Simulation summary

[PBEsol] CaI4Tl2 (C2/m), -1.2% uniaxial strain along [010] (remark: doubtful): cell parameter a = 15.02 Å, c lattice constant = 9.399 Å
[r2SCAN] As3BGa4Sb2 (Cm): cell parameter a = 13.32 Å, b = 4.007 Å, c lattice constant = 9.819 Å, ρ = 5.501 g/cm3, mean nearest-neighbour distance = 2.354 Å, ∠(a, c) of the conventional cell = 119.1 °
[r2SCAN] Sn3SiGe4 (Cm), +3% uniaxial strain along [001]: cell parameter a = 14.07 Å, b = 4.184 Å, c lattice constant = 7.567 Å, ρ = 5.104 g/cm3, mean nearest-neighbour distance = 2.546 Å, minimum first-shell coordination distance d_min of Ge = 2.474 Å
[r2SCAN] HfPdAgAl (F-43m), at 20 GPa: cell parameter a = 6.245 Å, ρ = 11.45 g/cm3, mean nearest-neighbour distance = 2.704 Å, minimum first-shell coordination distance d_min of Hf = 2.704 Å, distance from Hf to its farthest first-shell neighbor = 2.704 Å, volume strain εV = -9.925 %
[r2SCAN] Ti2As (P-62m): cell parameter a = 6.794 Å, c lattice constant = 3.593 Å, ρ = 5.919 g/cm3, mean nearest-neighbour distance = 2.592 Å
[r2SCAN] monoclinic HfO2 (P21/c): cell parameter a = 5.093 Å, b = 5.159 Å, c lattice constant = 5.269 Å, ρ = 10.24 g/cm3, mean nearest-neighbour distance = 2.066 Å, ∠(a, c) of the conventional cell = 99.48 ° [experimental value: a = 5.116, b = 5.172, c = 5.295 Å (on the paper's own axes), density 10050 kg/m³ (monoclinic)]
[r2SCAN+D3(BJ)] TiNbSe4 (P2/m): cell parameter a = 6.082 Å, b = 3.504 Å, c lattice constant = 6.145 Å, ρ = 5.790 g/cm3, mean nearest-neighbour distance = 2.560 Å, ∠(a, c) of the conventional cell = 90.03 °
[r2SCAN+D3(BJ)] GaS (R3m): cell parameter a = 3.576 Å, c lattice constant = 23.19 Å, ρ = 3.947 g/cm3, mean nearest-neighbour distance = 2.326 Å, minimum first-shell coordination distance d_min of Ga = 2.325 Å, distance from Ga to its farthest first-shell neighbor = 2.434 Å [experimental value: a = 3.601, c = 23.38 Å (3-layer polytype, powder, X-ray diffraction); GaS (P63/mmc): density 3.8 g/cm³]
[r2SCAN] AlGeNi (P4/nmm): cell parameter a = 3.948 Å, c lattice constant = 5.495 Å, ρ = 6.138 g/cm3, mean nearest-neighbour distance = 2.471 Å
[HSE06] GeN8Sn3Zn4 (P1), at 5 GPa: cell parameter a = 5.337 Å, b = 5.696 Å, c lattice constant = 6.602 Å, ρ = 6.639 g/cm3, mean nearest-neighbour distance = 1.968 Å, minimum first-shell coordination distance d_min of Ge = 1.853 Å
[r2SCAN] tetragonal KN3: cell parameter a = 6.100 Å, c lattice constant = 7.016 Å, ρ = 2.064 g/cm3, mean nearest-neighbour distance = 1.619 Å [experimental value: a = 6.073, c = 7.144 Å (tetragonal, single crystal, 298 K, single-crystal X-ray diffraction), density 2.04 g/cm³ (body-centred tetragonal)]
[r2SCAN+D3(BJ)] HfS3 (P21/m): cell parameter a = 5.087 Å, b = 3.584 Å, c lattice constant = 8.950 Å, ρ = 5.635 g/cm3, mean nearest-neighbour distance = 2.321 Å, ∠(a, c) of the conventional cell = 97.34 ° [experimental value: a = 5.092, b = 3.595, c = 8.967 Å (diffraction, on the paper's own axes), density 5.7 g/cm³]